Calculations on InAl2Sb3 in No. 9 with r2SCAN+rVV10 yield a density ρ of 4.80 g/cm³, an E_hull (compound itself excluded from the hull) of 1 meV atom⁻¹ and a cohesive energy E_c of 3.31 eV per atom.

Calculations on a neutral N vacancy defect (VN) in ThNb2N4 in No. 63 with r²SCAN yield a change in total cell magnetization due to one vacancy of 0.00 μ_B.

Calculations on a neutral Se vacancy defect (VSe) in Tb6HgSe4 in No. 63 (Se-rich regime) with r2SCAN+rVV10 yield an E_form of 4.52 eV.

Calculations on Er2PbC in P63/mmc with r²SCAN yield a B_0 of 85 GPa.

Calculations on Bi4Se3S3 in No. 26 with r2SCAN+rVV10 yield a density ρ of 7.30 g/cm³, an E_hull (compound itself excluded from the hull) of 11 meV atom⁻¹ and a cohesive energy E_c of 3.19 eV per atom.

Measurements on TeO3 (R-3c) find an optical gap of 3.1 eV (at an unstated temperature, by diffuse reflectance). With HSE, we obtain for beta-TeO3 a calculated E_g of 3.00 eV.

Calculations on HfCoGa in No. 189 with r²SCAN yield a shear modulus of 80 GPa and a Young modulus of 205 GPa.

Calculations on Zn16SnGe8Si7N32 in No. 1 with r²SCAN yield a r2SCAN electronic dielectric constant of 5.19.

With r²SCAN, we obtain for the (121) surface of Mg4In in No. 87 (remark: on (121), next to Mg) a r2SCAN NH3* dissociation barrier of 1.49 eV, a NH3 dissociation barrier starting from the gas-phase molecule at the r2SCAN level of 0.84 eV, a DFT-r2SCAN energy of side-by-side NH3 dissociation products of -1.04 eV and a r2SCAN transition-state energy for NH3 dissociation of 0.842 eV.

With r2SCAN+U, we obtain for a neutral O vacancy defect (VO) in Pb2Mn2CrO9 in No. 2 a change in total cell magnetization due to one vacancy of 2 μ_B.

With vdW-DF-cx, we obtain for SbSiTe3 in No. 148 a cell volume per atom of 31.3 Å^3/atom.

With r²SCAN, we obtain for Ti5Co2Zn4 in I4/mmm a cell volume per atom of 14.6 Å^3/atom.